Computed values

Calculations on TaTi3 [I4/mmm] with r2SCAN yield a mass per unit volume of 7.672 g/cm³, a mean nearest-neighbour distance of 2.916 Å, a unit-cell parameter a of 4.131 Å, a unit-cell edge length c of 8.233 Å and an average distance from the Ti site to its 12 nearest neighbors of 2.918 Å. Calculations on Nb5Ag3 [C2/m, no. 12] with PBEsol yield a DOS near E_F (about ±0.2 eV) of 0.850 states/eV per atom. Calculations on Sr4Sb2Se [I4/mmm, no. 139] with HSE06 yield a calculated E_g^dir of 1.171 eV and a directionally averaged hole effective mass (harmonic mean) of 0.305 m_e. With PBEsol, we obtain for Pb2Zn3STe4 [R3m, no. 160] (constrained to the Cd2Zn3STe4 lattice) a directionally averaged hole effective mass (harmonic mean) of 0.357 m_e. Calculations on RuNi3Si2 [P-6m2, no. 187] with PET-OMat-S (machine-learned potential) yield a cell volume per atom of 11.7 Å^3/atom. Calculations on Mg6O5Se [C2/m, no. 12] with MACE-MPA-0 (machine-learned potential) yield a cell volume per atom of 11.4 Å^3/atom. Calculations on Lu2ScNbO7 [Cm, no. 8] with SCAN (remark: doubtful) yield an electron effective mass of 2.81 m_e. Calculations on BaLa2O4 [Cmcm, no. 63] with HSE06 yield a cell volume per atom of 18.3 Å^3/atom. Calculations on TaMo2S5Te [P3m1, no. 156] with HSE06+D3(BJ) yield a DOS near E_F (about ±0.2 eV) of 0.195 states/eV per atom. With SevenNet-l3i5 (machine-learned potential), we obtain for Ba2FeZnN [P4/mmm] (remark: not the ground state) a compression modulus of 49 GPa. Calculations on V4NiGaC2 [P-6m2] with mBEEF yield an E_f of -0.45 eV/atom. With HSE06, we obtain for BaPtHgGa2 [I-4m2, no. 119] a DOS near E_F (about ±0.2 eV) of 0.384 states/eV per atom. With PET-OMat-S (machine-learned potential), we obtain for ZrPtGe [Pnma, no. 62] ((001)-plane biaxial strain: +0.5%) a cell volume per atom of 17.5 Å^3/atom. Experiment gives unstrained ZrPtGe (Pnma) a volume of 16.91 Å³/atom (295 K, diffraction). With EAM (force field), we obtain for Zr2Co2Ni [Immm, no. 71] a Hill shear modulus of 39.26 GPa, a Young's modulus (Voigt–Reuss–Hill average) of 108.0 GPa, a Hill-averaged Poisson ratio of 0.376, a longitudinal sound velocity v_l (polycrystalline) of 4.997 km/s, an aggregate shear-wave velocity V_S of 2.228 km/s and an elastic-constant Debye temperature T_D of 303.0 K. Calculations on CsSbN2 [Fd-3m] with r2SCAN yield a calculated E_g^dir of 0.443 eV. Calculations on Ge2MoTe4 [C2/m] with PBEsol+DMFT yield a highest long-lived on-site d-electron moment in the paramagnetic (PM) phase of 0.327 μ_B, a largest instantaneous d-shell moment m_inst of 1.849 μ_B and an effective mass enhancement of 1.195.